Computed values

1. orthorhombic LaGaO3 (Pnma), (001) surface, 5.5 Å film: PBEsol valence band maximum below the vacuum level 5.44 eV
2. hexagonal La2O3 (P-3m1, no. 164): HSE06 computed width of the largest electronic gap close to EF 5.195 eV, computed energy gap between occupied and unoccupied states 5.195 eV; vs measured: band gap = 5.4 eV (single crystal, optical absorption edge)
3. TiNbMn4 (P63mc): PET-OMat-S (machine-learned potential) atomic volume 12.9 Å3/atom
4. ordered Mg0.5Zn0.5Se (P63mc, no. 186), copper at the zinc position (Cu_Zn), 25% Cu: PBE cell parameter a 4.128 Å, c-axis lattice parameter 13.52 Å, average bond length at the dopant site (4 nearest neighbors) 2.460 Å, relative variation of the volume per atom -1.316 %
5. Al3Ni2Co (P-3m1, no. 164): PBEsol DOS near EF (about ±0.4 eV) 0.582 states/eV per atom
6. ScGe2SbS5 (P3m1, no. 156): HSE06 computed direct band gap 1.095 eV
7. Zn2CdMgO4 (Amm2, no. 38): r²SCAN0+D4 computed width of the largest electronic gap close to EF 3.205 eV, computed energy gap between occupied and unoccupied states 3.205 eV
8. orthorhombic InAgS2(010) surface, 8.2 Å film: LDA valence band maximum below the vacuum level 6.09 eV
9. rock-salt PbSe(001) surface (Fm-3m, no. 225), 6.2 Å film: HSE06 valence band maximum below the vacuum level 4.85 eV
10. Si3CGe2 (P3m1): PBE DOS near EF (about ±0.4 eV) 0.134 states/eV per atom
11. rhombohedral InSe, two-dimensional structure, 1 layer: PBE+D3(BJ) valence band maximum below the vacuum level 6.00 eV
12. Fe2Si (P-3m1): SevenNet-0 (machine-learned potential) atomic volume 10.8 Å3/atom
13. AlInHgO4(11-20) surface (R3m, no. 160), 8.4 Å film: PBEsol+D3(BJ) (remark: doubtful: it includes the strain energy of another functional's geometry) E_surf 1.51 J m-2
14. rock-salt SrTe (Fm-3m): PBEsol εs 11.5
15. NiO8ICl (R3), sheet, 2 layers: rVV10 effective mass of electrons 0.54 m_0
16. AlGaIn2O6 (Cm, no. 8): HSE06@PBE computed energy gap 2.98 eV